First-principles data

Q: What does MACE-MPA-0 (machine-learned potential) give for tetragonal Li2BiVO6 in P4/m (remark: without LO-TO splitting)?
A: The highest optical phonon frequency at Γ is 795 1/cm.

Task: estimate the MACE-MPA-0 (machine-learned potential) result for cubic MgLa4P4O in P-43m (remark: without LO-TO splitting).
Answer: highest optical phonon frequency at Γ 396 1/cm

Q: What does SevenNet-l3i5 (machine-learned potential) give for orthorhombic calcium pyroniobate (Ca2Nb2O7) in Cmc21 (remark: without LO-TO splitting)?
A: The highest optical phonon frequency at Γ is 854 1/cm.

Task: estimate the PET-OMat-S (machine-learned potential) result for tetragonal Ti2RuAl in P4/mmm (remark: without LO-TO splitting).
Answer: highest optical phonon frequency at Γ 310 1/cm

Task: estimate the PBE result for hcp elemental silver in P63/mmc (remark: without LO-TO splitting).
Answer: highest optical phonon frequency at Γ 154 1/cm

Experiment gives CsBr (Pm-3m) at ambient pressure a highest zone-centre phonon of 76.39 cm⁻¹ (measured phonon dispersion).
Q: What does r2SCAN+D3(BJ) give for B2 cesium bromide (under an applied pressure of 1.5 GPa) (remark: without LO-TO splitting)?
A: The highest optical phonon frequency at Γ is 93 1/cm.

Task: estimate the r2SCAN result for a 2D form of aluminum monosulfide (AlS) (remark: without LO-TO splitting).
Answer: highest optical phonon frequency at Γ 502 1/cm

Q: What does PET-OMat-S+D3(BJ) (machine-learned potential) give for AlB7As8 in Imm2 (remark: without LO-TO splitting)?
A: The highest optical phonon frequency at Γ is 971 1/cm.

In the lab, unstrained InS (Pnnm) shows a highest zone-centre phonon of 317.6 cm⁻¹ (single crystal, 300 K, Raman scattering).
Task: estimate the LDA result for hexagonal indium monosulfide (InS) in P-6m2 (+1.5% isotropic strain within the (0001) plane) (remark: without LO-TO splitting).
Answer: highest optical phonon frequency at Γ 290 1/cm

Q: What does PET-OMAD-S (machine-learned potential) give for trigonal ordered Cd0.5Hg0.5Se in P3m1 (uniaxially strained by -2.4% along [1-100]) (remark: without LO-TO splitting)?
A: The highest optical phonon frequency at Γ is 182 1/cm.

Task: estimate the PBEsol result for zinc-blende iron mononitride (-1.2% isotropic strain within the (001) plane) (remark: without LO-TO splitting).
Answer: highest optical phonon frequency at Γ 670 1/cm

In experiments on CdS (F-43m), the highest zone-centre phonon is 246 cm⁻¹ (film, 4.1 nm, 100 K, in situ resonant Raman).
Task: estimate the PBEsol result for wurtzite cadmium sulphide (remark: without LO-TO splitting).
Answer: highest optical phonon frequency at Γ 296 1/cm

Task: estimate the MACE-MPA-0 (machine-learned potential) result for monoclinic Li4MgPbO4 in C2/m (remark: without LO-TO splitting).
Answer: highest optical phonon frequency at Γ 594 1/cm

Task: estimate the MACE-MPA-0 (machine-learned potential) result for hexagonal Nb6AlSiC4 in P-6m2 (remark: without LO-TO splitting).
Answer: highest optical phonon frequency at Γ 560 1/cm

Q: What does PET-MAD-S 1.6 (machine-learned potential) give for rhombohedral Y2ScInN4 in R3m (remark: without LO-TO splitting)?
A: The highest optical phonon frequency at Γ is 614 1/cm.

Q: What does PBE+D3(BJ) give for hexagonal MoSeTe in P-6m2 (-0.75% isotropic strain within the (0001) plane) (remark: without LO-TO splitting)?
A: The highest optical phonon frequency at Γ is 339 1/cm.

Q: What does PBE give for RuNiSi2 in P4/mmm (at 3 GPa) (remark: without LO-TO splitting)?
A: The highest optical phonon frequency at Γ is 442 1/cm.

Q: What does r2SCAN give for CsCl-type ruthenium aluminide (remark: without LO-TO splitting)?
A: The highest optical phonon frequency at Γ is 326 1/cm.

Experimentally, unstrained ZnO (P63mc) has a highest zone-centre phonon of 551.7 cm⁻¹ (single crystal, 10 K, inelastic neutron scattering).
Task: estimate the r2SCAN+D3(BJ)-ATM result for wurtzite zinc(II) oxide (uniaxially strained by -0.8% along [1-100]) (remark: without LO-TO splitting).
Answer: highest optical phonon frequency at Γ 553 1/cm

Task: estimate the PBE+D3(BJ) result for InGa2AlAs4 in P-4m2 (-3.6% uniaxial strain along [100]) (remark: without LO-TO splitting).
Answer: highest optical phonon frequency at Γ 382 1/cm

Q: What does PBEsol give for cubic CuMg in Pm-3m (remark: without LO-TO splitting)?
A: The highest optical phonon frequency at Γ is 246 1/cm.

Task: estimate the PBEsol result for hexagonal platinum monobismuthide (PtBi) in P63/mmc (using the PtSn cell parameters) (remark: without LO-TO splitting).
Answer: highest optical phonon frequency at Γ 199 1/cm

Q: What does PET-OMAD-S (machine-learned potential) give for Pt3Zn3AlSn in Amm2 (remark: without LO-TO splitting)?
A: The highest optical phonon frequency at Γ is 343 1/cm.

Q: What does CHGNet 0.3.0 (machine-learned potential) give for cubic ordered Mg0.75Cd0.25 in Pm-3m (remark: without LO-TO splitting)?
A: The highest optical phonon frequency at Γ is 177 1/cm.

Experimentally, unstrained Mg2Si (Fm-3m) has a highest zone-centre phonon of 266.9 cm⁻¹ (300 K, infrared-active TO mode).
Q: What does TPSS give for cubic magnesium silicide (Mg2Si) in Fm-3m (using the Mg2Ge cell parameters) (remark: without LO-TO splitting)?
A: The highest optical phonon frequency at Γ is 268 1/cm.

Q: What does MACE-MPA-0 (machine-learned potential) give for tetragonal Co2PtCuAl2 in P-4m2 (remark: without LO-TO splitting)?
A: The highest optical phonon frequency at Γ is 370 1/cm.

Task: estimate the PBEsol result for trigonal GeSi5 in P3m1 (remark: without LO-TO splitting).
Answer: highest optical phonon frequency at Γ 497 1/cm

Q: What does PET-OMat-S+D3(BJ) (machine-learned potential) give for hexagonal SnSSe in P63mc (remark: without LO-TO splitting)?
A: The highest optical phonon frequency at Γ is 322 1/cm.

Task: estimate the PBEsol result for tetragonal Sn3Se2Te in I4/mmm (remark: without LO-TO splitting).
Answer: highest optical phonon frequency at Γ 109 1/cm

Q: What does PET-OMat-S (machine-learned potential) give for β-molybdenum digermanide in I4/mmm (remark: without LO-TO splitting)?
A: The highest optical phonon frequency at Γ is 242 1/cm.

Q: What does PET-OMat-S (machine-learned potential) give for a 2D form of SbTe2 (using the CoTe2 cell parameters) (remark: without LO-TO splitting)?
A: The highest optical phonon frequency at Γ is 155 1/cm.

Q: What does PET-OMAD-S+D3(BJ) (machine-learned potential) give for a sheet of SnPtSe4 (-1.2% uniaxial strain in its plane, at right angles to a shortest lattice vector) (remark: without LO-TO splitting)?
A: The highest optical phonon frequency at Γ is 238 1/cm.